Simulation summary

Formula  Space group  System  Theory  Remark  Calculated E_g [eV]  lab value
Na2CN2  C2/m  (010) surface, 4.9 Å film  DFT (r2SCAN)  -  3.37  -
monoclinic Pt3Cu7  #12  (010) surface, 3.7 Å film  hybrid DFT (HSE06)  -  0.00  -
Y5PtZn4  P4/mmm  (101) surface, 13.8 Å film  hybrid DFT (HSE06)  -  0.00  -
monoclinic Cd2OS  #8  (010) surface, 5.8 Å film  HISS  -  2.84  -
monoclinic Sc3In2Se6  #12  (010) surface, 5.8 Å film  hybrid DFT (HSE06)  -  0.00  -
cubic Cs2CeI6  #225  (111) surface, 6.8 Å film  DFT (r2SCAN)  -  1.08  -
orthorhombic Pd3CoPtNi7  #25  -  PBEsol+DMFT  -  0.00  -
tetragonal Pd2AgAuSb8  #139  -  HSEsol  -  0.00  -
inverse perovskite Ba3SiO  -  (001) surface, 11.1 Å film  hybrid DFT (HSE06)  -  0.37  bulk Ba3SiO (orthorhombic inverse perovskite, Pnma): band gap = 0.62 eV (ceramic, 300 K, diffuse reflectance)
Sc4SbTeSe2  P2/m  -  LAK  -  0.00  -
orthorhombic Hf4Fe4Ir2Rh2Al3In  #42  -  hybrid DFT (HSE06)  -  0.93  -
Co2Pd3Ni  P3m1  (11-20) surface, 5.3 Å film  hybrid DFT (HSE06)  -  0.00  -
tetragonal Cs2SnPbBr6  #83  -  hybrid DFT (HSE06)  -  1.79  -
rhombohedral BaSrIrGa  #160  (11-20) surface, 8.7 Å film  DFT-PBEsol  -  0.00  -
monoclinic Y3Al3In2N8  #10  -  DSH  -  3.15  -
V2Mo13  P-1  (010) surface, 12.7 Å film  DFT (r2SCAN)  -  0.00  -
trigonal Li2ReBr6  #162  -  hybrid DFT (HSE06)  not the ground state  2.50  -
tetragonal CoPd2Al3  #123  (110) surface, 8.2 Å film  hybrid DFT (HSE06)  -  0.00  -
tetragonal KLiS  #129  (100) surface, 8.5 Å film  HISS  -  3.58  -
tetragonal Be4CdTe5  #119  (100) surface, 6.1 Å film  HISS+SOC  -  1.48  -
tetragonal Y3CuZn2  #123  (110) surface, 9.8 Å film  HSE12  -  0.00  -
triclinic H3CdSeBr3  #1  -  HSE06+D3(BJ)  -  3.66  -
monoclinic MgGaAs  #5  -  hybrid DFT (HSE06)  -  0.56  -
YZn2Ga2  I4/mmm  (100) surface, 10.1 Å film  hybrid DFT (HSE06)  -  0.00  -